Computed values

1. Sr₂NiIr₂ [Immm]: r2SCAN meta-GGA shear modulus G 40 GPa, Young's modulus E 105 GPa
2. LaBN₂ [P1̄]: r2SCAN meta-GGA shear modulus G 60 GPa, Young's modulus E 156 GPa
3. MgPb₂Bi₂ [Cmc2₁]: r2SCAN+rVV10 shear modulus G 15 GPa, Young's modulus E 38 GPa
4. Cu3Ti-type Cu₃Sn: r2SCAN meta-GGA shear modulus G 46 GPa, Young's modulus E 122 GPa [experiment: shear modulus 41.69 GPa (293 K, from Young's modulus and Poisson's ratio measured in compression), Young's modulus 108.3 GPa (293 K, static compression test)]
5. Pd₇ZnP₂ [I4/mmm]: r2SCAN meta-GGA shear modulus G 52 GPa, Young's modulus E 143 GPa
6. ZrTa₂N [I4/mmm]: r2SCAN meta-GGA shear modulus G 105 GPa, Young's modulus E 273 GPa
7. Sr₄LaTe₅ [I4/mmm]: r2SCAN+rVV10 shear modulus G 25 GPa, Young's modulus E 62 GPa
8. RbLa₂Mn₂O₇ [I4/mmm]: r2SCAN meta-GGA shear modulus G 79 GPa, Young's modulus E 202 GPa
9. Sb4Se3 [R-3m]: r2SCAN+rVV10 shear modulus G 21 GPa, Young's modulus E 52 GPa
10. MgHg₂CdS₄ [I4̄2m]: r2SCAN+rVV10 shear modulus G 15 GPa, Young's modulus E 42 GPa
11. Nd₂Ni₂Rh [Cmce]: r2SCAN meta-GGA shear modulus G 24 GPa, Young's modulus E 67 GPa
12. PdAgTl [P6₃/mmc]: r2SCAN+rVV10 shear modulus G 20 GPa, Young's modulus E 57 GPa
13. AgCuCdSiTe4 [I-4]: r2SCAN+rVV10 shear modulus G 19 GPa, Young's modulus E 50 GPa
14. W2FeB2 [Immm]: r2SCAN meta-GGA shear modulus G 200 GPa, Young's modulus E 495 GPa
15. NaY₂F₇ [R3̄m]: r2SCAN meta-GGA shear modulus G 35 GPa, Young's modulus E 89 GPa
16. CaLa₂Bi₂ [P4/mbm]: r2SCAN meta-GGA shear modulus G 31 GPa, Young's modulus E 77 GPa